Relaxed structures from a DFT study of Bi on Li's site in LiNbO3 (R3c)

They can include metastable forms and reference structures, such as a clean host or a free molecule. Learned potentials proposed many of the starting structures, and made any amorphous part.

A periodic cell (BiLi15Nb16O48, charge +4), relaxed in r2SCAN with forces of up to 0.49 eV/Å left:
80
Lattice="-5.1376 -8.8986 0 -10.2753 0 0 -5.1376 -2.9662 -9.2559" pbc="T T T"
Li -12.777 -7.366 -9.229
Li -7.782 -7.377 -9.228
Li -10.264 -3.044 -9.233
Nb -17.757 -10.306 -8.56
Nb -13.009 -10.226 -8.561
Nb -15.462 -6.158 -8.553
Nb -10.272 -5.927 -8.503
O -9.353 -10.63 -7.768
O -14.791 -4.381 -7.767
O -6.667 -2.794 -7.763
O -9.261 -7.294 -7.659
O -11.967 -6.134 -7.664
O -6.824 -6.105 -7.652
O -9.6 -4.371 -7.657
O -14.572 -10.528 -7.623
O -17.237 -8.805 -7.621
O -12.155 -8.835 -7.646
O -14.426 -7.365 -7.62
O -11.843 -2.846 -7.647
Li -10.253 -8.904 -7.006
Li -12.85 -4.461 -7.009
Li -7.713 -4.432 -7.005
Li -15.411 -8.901 -6.757
Nb -12.835 -7.393 -6.191
Nb -7.724 -7.417 -6.192
Nb -10.266 -2.978 -6.192
Nb -5.138 -2.962 -6.119
O -10.978 -10.31 -5.361
O -8.707 -8.801 -5.37
O -13.549 -5.854 -5.366
O -6.123 -4.35 -5.354
O -13.718 -3.128 -5.357
O -8.575 -3.138 -5.363
O -16.082 -10.338 -5.327
O -13.833 -8.759 -5.33
O -16.325 -7.598 -5.322
O -11.149 -7.574 -5.321
O -8.411 -5.858 -5.327
O -11.265 -4.36 -5.329
Li -17.954 -10.356 -4.659
Li -12.872 -10.368 -4.662
Li -15.405 -5.963 -4.655
Li -10.272 -5.931 -4.686
Nb -10.316 -8.846 -3.952
Nb -7.728 -4.508 -3.956
Nb -12.778 -4.436 -3.959
Nb -15.407 -8.893 -3.9
O -4.241 -4.603 -3.063
O -6.994 -2.919 -3.066
O -4.172 -1.374 -3.063
O -11.93 -9.082 -3.031
O -6.801 -9.1 -3.004
O -14.751 -7.358 -2.994
O -9.565 -7.351 -3.021
O -11.86 -5.833 -3.016
O -6.72 -5.783 -3.023
O -9.399 -4.606 -3.018
O -12.181 -2.922 -3.03
O -9.273 -1.341 -2.993
Li -12.877 -7.468 -2.329
Li -7.638 -7.424 -2.334
Li -5.134 -2.965 -2.321
Li -10.307 -2.902 -2.33
Nb -10.273 -5.928 -1.713
Nb -5.034 -5.769 -1.699
Nb -7.624 -1.655 -1.701
Nb -2.756 -1.467 -1.699
O -13.486 -8.824 -0.785
O -6.158 -7.272 -0.791
O -11.175 -1.702 -0.791
O -8.362 -8.846 -0.692
O -11.242 -7.308 -0.726
O -13.757 -6.128 -0.684
O -8.601 -6.083 -0.719
O -10.983 -4.402 -0.724
O -5.827 -4.375 -0.72
O -3.581 -2.854 -0.727
O -8.707 -2.817 -0.687
O -6.017 -1.667 -0.719
Bi -15.409 -8.9 -0.029

A periodic cell (BiLi15Nb16O48, charge +2), relaxed in r2SCAN with forces of up to 0.23 eV/Å left:
80
Lattice="-5.1376 -8.8986 0 -10.2753 0 0 -5.1376 -2.9662 -9.2559" pbc="T T T"
Li -12.81 -7.368 -9.21
Li -7.753 -7.418 -9.211
Li -10.238 -3.015 -9.217
Nb -17.805 -10.342 -8.528
Nb -12.944 -10.256 -8.529
Nb -15.456 -6.093 -8.528
Nb -10.267 -5.931 -8.481
O -9.321 -10.622 -7.763
O -14.795 -4.409 -7.76
O -6.684 -2.774 -7.759
O -14.563 -10.531 -7.623
O -17.234 -8.811 -7.618
O -12.152 -8.817 -7.615
O -14.418 -7.358 -7.615
O -9.273 -7.311 -7.636
O -11.961 -6.112 -7.639
O -6.829 -6.122 -7.617
O -9.573 -4.381 -7.636
O -11.823 -2.856 -7.613
Li -10.243 -8.929 -6.979
Li -12.874 -4.454 -6.993
Li -7.685 -4.415 -6.984
Li -15.402 -8.902 -6.803
Nb -12.836 -7.407 -6.184
Nb -7.703 -7.418 -6.187
Nb -10.263 -2.968 -6.188
Nb -5.129 -2.966 -6.223
O -10.931 -10.303 -5.41
O -8.678 -8.814 -5.355
O -6.145 -4.32 -5.404
O -13.723 -3.172 -5.404
O -16.08 -10.338 -5.292
O -13.823 -8.769 -5.295
O -16.314 -7.597 -5.286
O -11.148 -7.57 -5.318
O -13.564 -5.873 -5.35
O -8.408 -5.869 -5.326
O -11.248 -4.357 -5.324
O -8.569 -3.111 -5.349
Li -12.799 -10.366 -4.645
Li -10.265 -5.932 -4.637
Li -5.163 -5.909 -4.639
Li -12.836 -1.518 -4.638
Nb -10.268 -8.868 -3.952
Nb -12.804 -4.463 -3.957
Nb -7.724 -4.465 -3.956
Nb -15.4 -8.897 -3.871
O -11.919 -9.117 -3.09
O -6.686 -5.769 -3.086
O -4.253 -4.599 -3.07
O -12.201 -2.911 -3.088
O -6.975 -2.906 -3.074
O -4.158 -1.394 -3.069
O -9.554 -7.366 -3.025
O -11.864 -5.831 -3.025
O -9.383 -4.602 -3.027
O -6.767 -9.087 -2.924
O -14.742 -7.391 -2.913
O -9.293 -1.331 -2.913
Li -12.821 -7.477 -2.301
Li -7.646 -7.386 -2.304
Li -5.129 -2.967 -2.324
Li -10.326 -2.939 -2.3
Nb -10.265 -5.933 -1.652
Nb -5.086 -5.757 -1.653
Nb -7.574 -1.61 -1.652
Nb -2.733 -1.531 -1.653
O -13.206 -8.829 -0.766
O -6.29 -7.035 -0.769
O -11.304 -1.941 -0.769
O -8.343 -8.867 -0.685
O -11.195 -7.288 -0.69
O -13.775 -6.132 -0.675
O -8.633 -6.052 -0.681
O -10.979 -4.459 -0.681
O -5.851 -4.315 -0.716
O -3.603 -2.916 -0.715
O -8.686 -2.8 -0.679
O -5.939 -1.677 -0.715
Bi -15.404 -8.9 -0.296

A periodic cell (BiLi15Nb16O48, charge +3, atomic moments summing to 0.9 μB), relaxed in r2SCAN with forces of up to 0.34 eV/Å left:
80
Lattice="-5.1376 -8.8986 0 -10.2753 0 0 -5.1376 -2.9662 -9.2559" pbc="T T T"
Li -12.798 -7.367 -9.221
Li -7.769 -7.395 -9.222
Li -10.258 -3.024 -9.225
Nb -17.786 -10.321 -8.541
Nb -12.98 -10.242 -8.541
Nb -15.46 -6.125 -8.537
Nb -10.273 -5.928 -8.496
O -9.338 -10.628 -7.775
O -14.8 -4.394 -7.773
O -6.676 -2.78 -7.772
O -9.27 -7.301 -7.651
O -11.969 -6.122 -7.655
O -14.574 -10.529 -7.624
O -17.236 -8.803 -7.62
O -12.158 -8.824 -7.631
O -14.425 -7.364 -7.619
O -6.83 -6.113 -7.634
O -9.591 -4.376 -7.649
O -11.835 -2.85 -7.631
Li -10.244 -8.923 -7.013
Li -12.874 -4.458 -7.017
Li -7.7 -4.415 -7.013
Li -15.409 -8.901 -6.775
Nb -12.839 -7.403 -6.19
Nb -7.714 -7.415 -6.191
Nb -10.271 -2.97 -6.191
Nb -5.136 -2.962 -6.185
O -10.956 -10.305 -5.395
O -8.694 -8.805 -5.366
O -13.561 -5.866 -5.361
O -6.138 -4.333 -5.387
O -13.725 -3.151 -5.388
O -8.577 -3.121 -5.359
O -16.086 -10.337 -5.309
O -13.832 -8.764 -5.313
O -16.323 -7.595 -5.303
O -11.15 -7.568 -5.322
O -8.415 -5.861 -5.329
O -11.26 -4.36 -5.33
Li -17.971 -10.385 -4.657
Li -12.839 -10.368 -4.664
Li -10.272 -5.931 -4.673
Li -5.147 -5.932 -4.656
Nb -10.294 -8.856 -3.959
Nb -7.73 -4.483 -3.962
Nb -12.795 -4.45 -3.963
Nb -15.408 -8.895 -3.884
O -11.926 -9.101 -3.069
O -6.707 -5.772 -3.06
O -4.254 -4.601 -3.076
O -12.198 -2.918 -3.064
O -6.985 -2.91 -3.078
O -4.168 -1.386 -3.075
O -6.787 -9.093 -2.96
O -9.564 -7.36 -3.023
O -11.867 -5.83 -3.021
O -9.392 -4.603 -3.023
O -9.288 -1.334 -2.95
O -14.751 -7.376 -2.949
Li -12.85 -7.478 -2.321
Li -7.644 -7.397 -2.324
Li -5.133 -2.966 -2.341
Li -10.327 -2.922 -2.318
Nb -10.272 -5.928 -1.685
Nb -5.06 -5.758 -1.68
Nb -7.599 -1.636 -1.682
Nb -2.755 -1.497 -1.68
O -13.323 -8.822 -0.782
O -6.242 -7.135 -0.785
O -11.255 -1.84 -0.781
O -8.359 -8.857 -0.689
O -11.222 -7.293 -0.707
O -13.772 -6.127 -0.68
O -8.621 -6.071 -0.702
O -10.98 -4.426 -0.706
O -5.845 -4.344 -0.722
O -3.598 -2.886 -0.727
O -8.699 -2.805 -0.684
O -5.98 -1.669 -0.72
Bi -15.406 -8.899 -0.184

A periodic cell (BiLi37Nb38O114, charge +4), relaxed in r2SCAN with forces of up to 0.11 eV/Å left:
190
Lattice="7.7065 10.3818 4.6279 12.8441 -1.4831 -4.6279 -5.1376 11.8649 -4.6279" pbc="T T T"
O 8.329 8.957 -7.785
O 6.168 10.552 -7.784
O 8.63 11.626 -7.785
Li 5.132 8.913 -6.97
Li 10.266 8.88 -6.97
Li 7.729 13.342 -6.971
Nb 10.309 5.936 -6.216
Nb 2.562 10.347 -6.215
Nb 10.256 14.852 -6.215
Nb 7.709 10.377 -6.145
O 12.154 3.03 -5.362
O 6.81 5.745 -5.361
O 4.454 7.47 -5.36
O 9.586 7.487 -5.389
O 6.723 8.996 -5.376
O 11.857 9.013 -5.361
O -0.878 10.205 -5.362
O 4.266 10.199 -5.388
O 9.4 10.215 -5.377
O 7.006 11.924 -5.377
O 12.172 11.917 -5.361
O 4.144 13.474 -5.363
O 9.275 13.45 -5.389
O 6.818 14.651 -5.361
O 11.851 17.902 -5.361
O 9.281 4.577 -5.345
O 11.963 5.757 -5.342
O 1.579 9.006 -5.341
O 1.9 11.919 -5.346
O 11.947 14.641 -5.344
O 9.585 16.374 -5.341
Li 10.289 3.021 -4.645
Li 2.565 7.409 -4.609
Li 7.71 7.403 -4.61
Li 12.853 7.409 -4.609
Li 0.048 11.824 -4.646
Li 5.132 11.865 -4.611
Li 10.285 11.867 -4.611
Li 7.708 16.317 -4.609
Li 12.791 16.29 -4.644
Nb 10.094 0.15 -3.984
Nb -2.339 13.429 -3.983
Nb 15.373 17.556 -3.983
Nb 12.853 4.445 -3.905
Nb 7.744 4.452 -3.93
Nb -0.002 8.89 -3.905
Nb 5.123 8.896 -3.911
Nb 10.285 8.88 -3.911
Nb 2.56 13.31 -3.928
Nb 7.718 13.357 -3.912
Nb 12.822 13.37 -3.93
Nb 10.275 17.8 -3.905
O 5.813 1.54 -3.056
O 8.699 3.076 -3.051
O 13.864 3.072 -3.052
O 6.021 4.27 -3.053
O 3.257 5.988 -3.054
O 6.136 7.543 -3.057
O -1.697 8.703 -3.053
O 8.601 8.713 -3.057
O 13.738 8.718 -3.054
O 5.821 10.438 -3.056
O 10.951 10.434 -3.057
O 8.705 11.983 -3.058
O 13.844 11.971 -3.053
O 0.89 13.174 -3.051
O 6.04 13.158 -3.057
O 16.311 13.157 -3.056
O 3.264 14.894 -3.053
O 13.538 14.885 -3.051
O 1.002 16.439 -3.056
O 6.133 16.429 -3.054
O 10.96 19.362 -3.052
O 8.552 -0.137 -3.018
O 10.968 1.544 -3.048
O 3.544 3.076 -3.045
O 11.17 4.259 -3.048
O 8.393 5.983 -3.046
O 13.529 5.982 -3.042
O 0.992 7.537 -3.042
O 11.275 7.525 -3.048
O 3.455 8.718 -3.047
O 0.679 10.441 -3.049
O 16.116 10.424 -3.046
O -1.571 11.974 -3.047
O 3.56 11.983 -3.046
O 11.173 13.169 -3.045
O -1.817 14.907 -3.018
O 8.397 14.892 -3.048
O 11.278 16.435 -3.048
O 16.393 16.364 -3.018
O 3.466 17.637 -3.045
O 8.606 17.617 -3.042
O 13.729 17.618 -3.047
Li 7.668 1.505 -2.252
Li 10.284 5.934 -2.329
Li 15.358 5.896 -2.319
Li 0.002 5.996 -2.32
Li 5.147 5.967 -2.31
Li 2.573 10.37 -2.328
Li 7.71 10.377 -2.321
Li 12.81 10.365 -2.309
Li 5.171 14.802 -2.31
Li 10.27 14.83 -2.328
Li 15.411 14.776 -2.264
Li 0.049 14.851 -2.264
Li 7.767 19.244 -2.32
Nb 5.184 3.034 -1.67
Nb 0.106 3.135 -1.739
Nb 17.784 7.416 -1.739
Nb 15.333 11.863 -1.67
Nb 2.611 16.237 -1.671
Nb 5.237 20.583 -1.74
Nb 10.295 2.943 -1.612
Nb 2.566 7.415 -1.6
Nb 7.705 7.418 -1.606
Nb 12.847 7.405 -1.6
Nb -0.022 11.856 -1.612
Nb 5.148 11.861 -1.607
Nb 10.274 11.854 -1.607
Nb 7.714 16.314 -1.601
Nb 12.855 16.334 -1.61
O 1.916 0.06 -0.813
O 4.155 1.577 -0.763
O 19.541 10.521 -0.815
O 17.108 11.702 -0.763
O 1.864 17.856 -0.763
O 1.67 20.554 -0.814
O 1.658 2.77 -0.71
O 6.804 2.779 -0.74
O 4.439 4.492 -0.73
O 9.575 4.501 -0.737
O 1.562 6.048 -0.739
O 11.855 6.04 -0.742
O 6.701 6.054 -0.743
O 4.24 7.226 -0.733
O 9.384 7.234 -0.736
O 14.533 7.221 -0.739
O 12.174 8.95 -0.733
O 17.323 8.943 -0.711
O 1.88 8.958 -0.742
O 7.021 8.958 -0.74
O 4.149 10.501 -0.735
O 9.284 10.492 -0.74
O 14.442 10.49 -0.731
O 1.687 11.702 -0.738
O 6.824 11.686 -0.741
O 11.958 11.667 -0.743
O 4.469 13.414 -0.743
O 9.595 13.401 -0.736
O 14.743 13.395 -0.741
O 11.866 14.932 -0.737
O 1.58 14.962 -0.741
O 6.714 14.959 -0.733
O 9.393 16.138 -0.742
O 4.246 16.154 -0.731
O 7.033 17.867 -0.739
O 4.145 19.423 -0.71
Li 5.143 8.893 -0.071
Li 10.279 8.898 -0.072
Li 7.706 13.344 -0.072
Li 7.672 4.448 -0.024
Li 2.56 4.503 0.017
Li 15.371 8.857 0.017
Li 12.863 13.312 -0.024
Li 2.591 13.375 -0.024
Li 5.195 17.775 0.017
Nb 10.244 5.843 0.644
Nb 2.514 10.45 0.644
Nb 10.368 14.841 0.644
Nb 5.134 5.927 0.706
Nb 7.708 10.378 0.687
Nb 12.851 10.373 0.705
Nb 5.141 14.833 0.705
O 3.457 5.745 1.591
O 10.998 7.436 1.553
O 5.803 7.478 1.579
O 3.517 9.002 1.553
O 8.698 9.025 1.595
O 13.848 9.014 1.591
O 6.043 10.199 1.595
O 11.173 10.178 1.579
O 8.386 11.911 1.595
O 6.15 13.479 1.579
O 8.611 14.698 1.552
O 5.821 16.377 1.59
Li 10.282 11.818 2.25
Li 5.175 11.886 2.249
Li 7.669 7.431 2.25
Bi 7.707 10.379 4.604

A periodic cell (BiLi37Nb38O114, charge +2), relaxed in r2SCAN with forces of up to 0.17 eV/Å left:
190
Lattice="7.7065 10.3818 4.6279 12.8441 -1.4831 -4.6279 -5.1376 11.8649 -4.6279" pbc="T T T"
O 8.315 8.942 -7.777
O 6.152 10.575 -7.777
O 8.647 11.632 -7.776
Li 5.14 8.923 -6.974
Li 10.251 8.891 -6.976
Li 7.724 13.336 -6.972
Nb 10.297 5.94 -6.217
Nb 2.561 10.358 -6.217
Nb 7.706 10.383 -6.229
Nb 10.256 14.849 -6.217
O 12.149 3.123 -5.377
O 6.808 5.764 -5.357
O 9.575 7.491 -5.387
O 6.709 9.022 -5.4
O -0.803 10.166 -5.378
O 4.266 10.21 -5.388
O 9.382 10.202 -5.399
O 7.024 11.926 -5.4
O 12.154 11.915 -5.357
O 9.274 13.448 -5.387
O 4.152 13.469 -5.357
O 11.771 17.86 -5.377
O 9.283 4.582 -5.344
O 11.959 5.792 -5.341
O 4.446 7.464 -5.346
O 1.601 8.994 -5.341
O 11.862 9.02 -5.345
O 1.893 11.916 -5.344
O 6.806 14.665 -5.346
O 11.939 14.651 -5.344
O 9.554 16.363 -5.341
Li 10.282 3.016 -4.625
Li 2.57 7.402 -4.605
Li 7.7 7.425 -4.618
Li 12.854 7.427 -4.605
Li 0.037 11.835 -4.625
Li 5.145 11.866 -4.618
Li 10.269 11.858 -4.618
Li 7.69 16.32 -4.605
Li 12.796 16.297 -4.625
Nb 10.152 0.124 -3.932
Nb 7.726 4.465 -3.921
Nb 12.845 4.463 -3.9
Nb 0.007 8.889 -3.9
Nb 5.128 8.909 -3.92
Nb 10.268 8.888 -3.92
Nb 2.569 13.322 -3.92
Nb -2.406 13.391 -3.933
Nb 7.716 13.35 -3.919
Nb 12.818 13.36 -3.92
Nb 15.367 17.631 -3.932
Nb 10.259 17.794 -3.9
O 5.817 1.552 -3.05
O 13.839 3.082 -3.051
O 6.021 4.293 -3.056
O 3.255 5.987 -3.051
O 6.137 7.554 -3.054
O -1.687 8.721 -3.051
O 8.591 8.728 -3.05
O 13.735 8.728 -3.051
O 10.938 10.439 -3.053
O 8.694 11.978 -3.05
O 13.821 11.97 -3.057
O 6.038 13.155 -3.054
O 16.295 13.163 -3.05
O 3.272 14.886 -3.057
O 1.001 16.432 -3.051
O 6.123 16.434 -3.051
O 10.961 19.346 -3.051
O 8.542 -0.144 -3.031
O 10.955 1.572 -3.026
O 3.543 3.078 -3.03
O 8.69 3.097 -3.036
O 11.167 4.282 -3.031
O 8.393 6.001 -3.041
O 13.53 6.01 -3.045
O 1.005 7.524 -3.046
O 11.261 7.539 -3.045
O 3.464 8.725 -3.045
O 0.69 10.434 -3.031
O 5.828 10.442 -3.05
O 16.112 10.43 -3.029
O -1.55 11.974 -3.027
O 3.566 11.978 -3.042
O 0.902 13.172 -3.036
O 11.154 13.17 -3.042
O -1.83 14.919 -3.031
O 8.389 14.884 -3.045
O 13.521 14.879 -3.036
O 11.257 16.433 -3.031
O 16.402 16.371 -3.031
O 3.459 17.639 -3.03
O 8.579 17.615 -3.046
O 13.71 17.603 -3.026
Li 7.682 1.505 -2.277
Li 10.274 5.947 -2.308
Li 15.355 5.9 -2.31
Li -0.002 5.999 -2.31
Li 5.141 5.963 -2.311
Li 2.579 10.376 -2.308
Li 7.705 10.382 -2.304
Li 12.814 10.372 -2.31
Li 0.028 14.841 -2.277
Li 5.159 14.813 -2.31
Li 10.262 14.826 -2.309
Li 15.404 14.802 -2.277
Li 7.762 19.25 -2.31
Nb 0.041 3.141 -1.688
Nb 17.807 7.364 -1.689
Nb 5.266 20.641 -1.687
Nb 5.185 3.014 -1.636
Nb 10.278 2.968 -1.594
Nb 2.565 7.422 -1.595
Nb 7.703 7.423 -1.6
Nb 12.838 7.41 -1.595
Nb -0.004 11.86 -1.594
Nb 5.142 11.864 -1.599
Nb 10.269 11.861 -1.599
Nb 15.346 11.884 -1.635
Nb 2.584 16.249 -1.635
Nb 7.712 16.314 -1.596
Nb 12.839 16.319 -1.594
O 2.19 0.067 -0.786
O 19.394 10.763 -0.786
O 1.53 20.317 -0.786
O 4.213 1.648 -0.695
O 1.624 2.766 -0.706
O 6.834 2.798 -0.74
O 4.44 4.519 -0.744
O 9.571 4.526 -0.725
O 11.841 6.049 -0.739
O 1.575 6.059 -0.725
O 6.712 6.056 -0.738
O 4.246 7.23 -0.748
O 14.515 7.237 -0.725
O 9.377 7.256 -0.719
O 17.343 8.925 -0.707
O 1.883 8.969 -0.74
O 7.021 8.962 -0.71
O 12.165 8.964 -0.747
O 4.16 10.498 -0.719
O 9.278 10.501 -0.709
O 14.416 10.487 -0.744
O 1.7 11.696 -0.725
O 6.816 11.687 -0.709
O 11.948 11.687 -0.738
O 17.015 11.729 -0.693
O 4.454 13.406 -0.738
O 9.577 13.395 -0.719
O 14.709 13.422 -0.74
O 1.57 14.929 -0.74
O 11.844 14.928 -0.725
O 6.703 14.955 -0.748
O 4.258 16.143 -0.744
O 9.391 16.133 -0.74
O 1.885 17.774 -0.694
O 7.024 17.854 -0.725
O 4.149 19.457 -0.707
Li 2.555 4.473 0.016
Li 7.689 4.456 0.005
Li 5.133 8.874 -0.029
Li 10.298 8.909 -0.029
Li 15.399 8.879 0.016
Li 12.845 13.334 0.005
Li 2.579 13.36 0.005
Li 7.684 13.367 -0.03
Li 5.161 17.798 0.016
Nb 5.118 5.912 0.697
Nb 10.246 5.884 0.683
Nb 2.538 10.429 0.683
Nb 7.705 10.383 0.711
Nb 12.868 10.378 0.697
Nb 10.328 14.833 0.683
Nb 5.126 14.857 0.697
O 5.782 7.479 1.534
O 11.18 10.169 1.534
O 6.151 13.499 1.534
O 3.447 5.751 1.59
O 11.002 7.457 1.554
O 3.522 8.99 1.554
O 13.845 9.012 1.589
O 8.588 14.701 1.553
O 5.822 16.386 1.59
O 8.684 9.053 1.668
O 6.063 10.198 1.668
O 8.366 11.896 1.668
Li 7.647 7.423 2.294
Li 10.301 11.814 2.295
Li 5.168 11.911 2.293
Bi 7.709 10.385 4.336

A periodic cell (BiLi37Nb38O114, charge +3, atomic moments summing to 0.9 μB), relaxed in r2SCAN with forces of up to 0.11 eV/Å left:
190
Lattice="7.7065 10.3818 4.6279 12.8441 -1.4831 -4.6279 -5.1376 11.8649 -4.6279" pbc="T T T"
O 8.312 8.952 -7.801
O 6.162 10.573 -7.8
O 8.64 11.625 -7.8
Li 5.137 8.925 -6.988
Li 10.251 8.888 -6.989
Li 7.728 13.336 -6.988
Nb 10.303 5.94 -6.224
Nb 2.559 10.354 -6.224
Nb 7.705 10.383 -6.214
Nb 10.253 14.854 -6.224
O 12.148 3.08 -5.38
O 9.282 4.584 -5.352
O 6.806 5.757 -5.37
O 4.446 7.467 -5.364
O 9.579 7.491 -5.399
O 6.711 9.014 -5.41
O 11.861 9.018 -5.364
O -0.841 10.189 -5.38
O 4.264 10.207 -5.4
O 9.388 10.207 -5.411
O 1.894 11.918 -5.353
O 7.017 11.929 -5.41
O 12.162 11.917 -5.37
O 4.148 13.475 -5.371
O 9.272 13.452 -5.4
O 11.939 14.649 -5.353
O 6.809 14.664 -5.364
O 11.809 17.882 -5.379
O 11.962 5.778 -5.35
O 1.588 9 -5.349
O 9.565 16.373 -5.349
Li 10.277 3.022 -4.644
Li 2.564 7.406 -4.616
Li 7.702 7.42 -4.628
Li 12.854 7.421 -4.616
Li 0.044 11.836 -4.644
Li 5.14 11.868 -4.628
Li 10.272 11.862 -4.628
Li 7.696 16.324 -4.616
Li 12.793 16.291 -4.643
Nb 10.122 0.139 -3.963
Nb -2.376 13.412 -3.963
Nb 15.368 17.597 -3.963
Nb 7.731 4.463 -3.935
Nb 12.848 4.456 -3.911
Nb 0 8.892 -3.911
Nb 5.126 8.906 -3.929
Nb 10.273 8.888 -3.929
Nb 2.564 13.319 -3.935
Nb 7.714 13.354 -3.929
Nb 12.817 13.365 -3.934
Nb 10.265 17.801 -3.911
O 5.813 1.547 -3.06
O 10.958 1.567 -3.051
O 8.692 3.091 -3.056
O 13.849 3.078 -3.062
O 6.018 4.281 -3.063
O 3.251 5.987 -3.063
O 8.392 5.996 -3.054
O 13.529 5.999 -3.054
O 0.996 7.532 -3.054
O 11.267 7.537 -3.058
O 6.137 7.551 -3.069
O -1.695 8.716 -3.062
O 3.459 8.722 -3.058
O 8.593 8.725 -3.066
O 13.738 8.725 -3.063
O 5.824 10.443 -3.067
O 10.941 10.441 -3.069
O -1.556 11.974 -3.051
O 3.562 11.982 -3.054
O 8.697 11.981 -3.067
O 13.833 11.974 -3.063
O 0.896 13.175 -3.056
O 6.036 13.158 -3.069
O 11.16 13.173 -3.054
O 16.303 13.164 -3.06
O 3.263 14.895 -3.064
O 8.388 14.891 -3.058
O 13.526 14.884 -3.056
O 0.998 16.44 -3.061
O 6.124 16.438 -3.063
O 8.589 17.62 -3.054
O 13.713 17.608 -3.051
O 10.96 19.357 -3.062
O 8.547 -0.137 -3.029
O 3.539 3.076 -3.047
O 11.168 4.277 -3.049
O 0.685 10.438 -3.049
O 16.116 10.429 -3.047
O -1.827 14.914 -3.029
O 11.261 16.436 -3.049
O 16.396 16.373 -3.03
O 3.459 17.645 -3.048
Li 7.672 1.511 -2.279
Li 10.278 5.947 -2.33
Li 15.354 5.898 -2.325
Li -0.004 6.002 -2.326
Li 5.141 5.967 -2.321
Li 2.577 10.373 -2.33
Li 7.705 10.383 -2.324
Li 12.811 10.371 -2.321
Li 0.037 14.848 -2.279
Li 5.162 14.812 -2.321
Li 10.26 14.829 -2.329
Li 15.405 14.791 -2.279
Li 7.765 19.25 -2.326
Nb 5.18 3.024 -1.662
Nb 0.076 3.144 -1.724
Nb 17.788 7.396 -1.724
Nb 15.34 11.876 -1.662
Nb 2.595 16.248 -1.662
Nb 5.251 20.608 -1.725
Nb 10.284 2.96 -1.613
Nb 2.563 7.42 -1.608
Nb 7.701 7.425 -1.613
Nb 12.843 7.41 -1.609
Nb -0.013 11.86 -1.613
Nb 5.146 11.865 -1.613
Nb 10.268 11.858 -1.613
Nb 7.71 16.318 -1.609
Nb 12.843 16.328 -1.613
O 2.076 0.068 -0.812
O 6.816 2.79 -0.753
O 6.703 6.059 -0.751
O 11.845 6.051 -0.751
O 4.241 7.228 -0.752
O 1.883 8.965 -0.751
O 12.171 8.961 -0.752
O 19.452 10.666 -0.813
O 11.951 11.678 -0.751
O 4.461 13.414 -0.751
O 14.726 13.41 -0.752
O 1.573 14.951 -0.752
O 6.704 14.962 -0.752
O 9.387 16.136 -0.752
O 1.587 20.416 -0.813
O 4.179 1.613 -0.735
O 1.64 2.773 -0.719
O 4.435 4.505 -0.745
O 9.567 4.52 -0.743
O 1.565 6.054 -0.743
O 14.525 7.231 -0.744
O 9.378 7.253 -0.739
O 17.328 8.936 -0.718
O 7.017 8.962 -0.732
O 4.157 10.5 -0.738
O 9.28 10.498 -0.732
O 14.431 10.491 -0.745
O 1.696 11.703 -0.742
O 6.819 11.69 -0.733
O 17.063 11.716 -0.735
O 9.58 13.398 -0.738
O 11.851 14.928 -0.742
O 4.249 16.155 -0.746
O 1.872 17.822 -0.735
O 7.026 17.866 -0.743
O 4.147 19.441 -0.718
Li 5.135 8.882 -0.063
Li 10.291 8.909 -0.064
Li 7.689 13.361 -0.064
Li 2.555 4.492 0.011
Li 7.675 4.455 -0.02
Li 15.382 8.869 0.011
Li 12.854 13.322 -0.019
Li 2.586 13.373 -0.019
Li 5.178 17.79 0.01
Nb 5.122 5.922 0.691
Nb 10.239 5.867 0.652
Nb 2.526 10.445 0.652
Nb 7.704 10.383 0.692
Nb 12.859 10.377 0.69
Nb 10.347 14.836 0.652
Nb 5.132 14.85 0.69
O 5.785 7.48 1.543
O 10.999 7.452 1.541
O 3.52 8.996 1.542
O 11.179 10.172 1.543
O 6.151 13.498 1.543
O 8.596 14.701 1.541
O 3.448 5.748 1.581
O 8.687 9.045 1.63
O 13.848 9.015 1.58
O 6.054 10.202 1.631
O 8.373 11.903 1.63
O 5.819 16.388 1.58
Li 7.647 7.429 2.266
Li 10.293 11.811 2.266
Li 5.175 11.91 2.265
Bi 7.704 10.385 4.431
